Compound; Space group; Case; experiment; Functional; Remark; Result
Ni; Fm3̄m; -; C12 = 150 GPa (10 MHz pulse-echo), C44 = 124.2 GPa (single crystal, 298 K), ordered moment = 0.6 μB (for Ni, reduced to saturation at 0 K); PBE; -; "single-crystal elastic constant C12 157.0 GPa; single-crystal elastic constant C44 127.6 GPa; maximum atom-resolved spin moment 0.607 μ_B"
MoSe₆W; P4mm; -; -; PET-OMAD-S (machine-learned potential); -; lowest optical phonon frequency at Γ (imaginary shown as negative) -65.10 cm^-1
GaVS4; Cmmm; at 12 GPa; -; r²SCAN; -; average DOS within approximately ±0.2 eV of the Fermi level 0.313 states/eV per atom
AlO₃Sc; R32; -; -; MACE-MPA-0+D3(BJ) (machine-learned potential); without LO-TO splitting; ω_max(Γ) 673 cm^-1